Simulation summary

## Cd7BeS6Se2 (P3m1), +2% isotropic strain within the (11-20) plane
HSE results
theoretical direct band gap: 1.451 eV
E_strain: 4.932 meV per atom
mean in-plane stress (negative in compression): 1.721 GPa

## MgNbCo4Ga2 (P4/mmm)
r²SCAN results
magnetic moment per atom: 0.20 Bohr magnetons per atom

## C17H22B10 (P-1), at 4 GPa
PET-OMat-S+D3(BJ) (machine-learned potential) results
volume: 7.6 Å3/atom
experiment: C17H22B10 (P-1) at ambient pressure: volume = 9.63 Å³/atom (293 K, diffraction)

## Sc4SbTe4 (C2/m), +2% [001] uniaxial strain, lateral dimensions fixed
HSE results
N(E) within ~0.2 eV of EF: 0.265 states/eV per atom
E_strain: 2.574 meV per atom
axial stress under uniaxial loading (tensile positive): 1.445 GPa

## Sc2Co3Al (P63/mmc)
GGA-PBEsol results
c33: 244.7 GPa
c44: 34.35 GPa
ν (Hill average): 0.330
polycrystalline longitudinal sound velocity: 6.175 km/s
polycrystalline shear wave velocity: 3.114 km/s
ΘD (elastic): 434.8 K

## LuAg5 (C2/m)
TM results
N(E) within ~0.2 eV of EF: 0.402 states/eV per atom

## Ta2MoCoIr2Si3 (Amm2)
MACE-MPA-0 (machine-learned potential) results
remark: without LO-TO splitting
highest optical phonon frequency at Γ: 381 cm⁻¹

## Ta4ReWMnCu (Pmm2)
HSE results
volume: 15.6 Å3/atom

## VFeAs2 (Pmc21), up-up-down-down magnetic structure
r²SCAN results
N(E) within ~0.4 eV of EF: 0.714 states/eV per atom
maximum local spin moment: 2.319 μ_B

## stannite Cu2CdSnS4 (I-42m), +1% uniaxial strain along [110]
PET-OMat-S (machine-learned potential) results
E_strain: 0.456 meV per atom
axial stress under uniaxial loading (tensile positive): 0.675 GPa

## AlB3P4 (R3m)
DFT-LDA results
N(E) within ~0.2 eV of EF: 0.071 states/eV per atom

## Be4CdSe2Te3 (R3m)
HSE results
remark: doubtful: it includes the strain energy of another functional's geometry
formation enthalpy: -0.59 eV per atom